Calculated properties

At the WC level, trigonal NbW₂C₂N (P3m1, No. 156) (+3% (0001) biaxial strain, out-of-plane dimension fixed) shows a calculated band gap of 0.00 eV.

According to HSE, trigonal ordered Si₀.₅Ge₀.₂₅Sn₀.₂₅ (P3m1, No. 156) (+3% (0001) biaxial strain, out-of-plane dimension fixed) has a calculated band gap of 0.00 eV.

According to GW (G₀W₀@PBE), Cs2PtC2 (P-3m1) has a calculated band gap of 1.68 eV.

According to GGA-PBE, tetragonal KLaNb₂O₆ (potassium lanthanum niobium oxide) (P4/mmm, No. 123) (ε_biax = -1% in the (100) plane) has a calculated band gap of 0.00 eV.

According to GGA-PBE, Ir2TlPb2 (P-3m1) (+2.4% uniaxial strain along [0001]) has a calculated band gap of 0.00 eV.

According to HSE06@PBE, orthorhombic ZnSi₂O₅ (Cmcm, No. 63) has a calculated band gap of 5.62 eV.

At the HSE level, wurtzite InAs (+2.4% (112̄0) biaxial strain, out-of-plane dimension fixed) (remark: doubtful: the step to a band edge, which was taken from another method's bands, may not hold here) shows a calculated band gap of 0.00 eV. As measured, InAs (wurtzite, P63mc) has a band gap of 0.44 eV (nanostructure, 300 K, polarized photocurrent spectroscopy).

According to LAK, tetragonal W₂CrO₉ (tungsten chromium oxide) (P4/mmm, No. 123) has a calculated band gap of 0.00 eV.

At the r2SCAN0 level, trigonal TiSiC₂ (P3m1, No. 156) (in the HfSiC₂ lattice) shows a calculated band gap of 2.54 eV.

At the DFT-LDA level, a 2D sheet of PtS₂ (platinum sulfide) shows a calculated band gap of 1.76 eV.

According to GLLB-SC, orthorhombic Na₂Bi₂SO₃ (Imm2, No. 44) (1 GPa) has a calculated band gap of 2.92 eV.

According to r2SCAN+D3(BJ), monoclinic ordered TiSe₀.₅Te₁.₅ (P2₁/m, No. 11) (in the Mo₂SeTe₃ lattice) has a calculated band gap of 0.00 eV.

According to GGA-PBE, trigonal ordered In₀.₅Ga₀.₅N (P3m1, No. 156) (ε = -4.5% along [11̄00], all other strain components zero) has a calculated band gap of 0.19 eV. Measurements on In0.5Ga0.5N (alloy, wurtzite, P63mc) find a band gap of 1.75 eV (film, 295 K, optical absorption).

According to DFT-LDA, rhombohedral CdZnAsI (R3m, No. 160) (ε_biax = -3% in the (0001) plane) has a calculated band gap of 0.00 eV.

According to DFT-LDA, rhombohedral ordered Ge₀.₅Si₂.₅N₄ (R3̄m, No. 166) (ε_biax = +1.5% in the (0001) plane) has a calculated band gap of 2.09 eV.

According to HSE06@PBE, KLiS2 (P63/mmc) has a calculated band gap of 2.71 eV.